First-principles data

r2SCAN meta-GGA predicts that Ca2CoB10 (space group Pbam) has a mean atomic volume of 10.0 Å³ per atom.

r²SCAN+rVV10 gives C7H4BrNO3 (space group P21/c, no. 14) a mean atomic volume of 11.3 Å³ per atom.

r2SCAN meta-GGA gives LaNi3Ga (space group Imma) a mean atomic volume of 16.8 Å³ per atom.

r²SCAN+rVV10 gives BaHoAgSe3 (space group Cmcm, no. 63) a mean atomic volume of 26.4 Å³ per atom.

r2SCAN meta-GGA predicts that RbK(BH4)2 (space group R-3m, no. 166) has a mean atomic volume of 12.8 Å³ per atom.

r2SCAN meta-GGA predicts that CaMn2AsN (space group Cmcm, no. 63) has a mean atomic volume of 15.9 Å³ per atom.

r²SCAN+rVV10 gives K4CoP2S8 (space group P-1, no. 2) a mean atomic volume of 25.1 Å³ per atom.

r2SCAN meta-GGA gives YScMg4 (space group C2/m, no. 12) a mean atomic volume of 24.5 Å³ per atom.

r²SCAN+rVV10 predicts that Ba2CuO2I (space group P21/m, no. 11) has a mean atomic volume of 27.9 Å³ per atom. In experiments on Ba2CuO2I (P21/m), the volume is 28.10 Å³/atom (diffraction).

r2SCAN meta-GGA predicts that LaRhZn3 (space group P21/m) has a mean atomic volume of 18.2 Å³ per atom.

r²SCAN+rVV10 predicts that K2AgGeBr6 (space group P21/c, no. 14) has a mean atomic volume of 29.4 Å³ per atom.

r²SCAN+U predicts that CoNb2O6 (space group P42/mnm) has a mean atomic volume of 11.5 Å³ per atom. When CoNb2O6 (Pbcn) is measured, the volume is 11.32 Å³/atom (diffraction).

r2SCAN meta-GGA gives Sr2P7Br (space group P21/m, no. 11) a mean atomic volume of 24.1 Å³ per atom.

r2SCAN meta-GGA gives Ti3Mo2Co (space group P4/mmm, no. 123) a mean atomic volume of 14.9 Å³ per atom.

r2SCAN meta-GGA gives HfZrNi2Sn2 (space group Pm, no. 6) a mean atomic volume of 18.9 Å³ per atom.

r2SCAN meta-GGA gives La3Ni3Sn (space group P63/m, no. 176) a mean atomic volume of 24.5 Å³ per atom.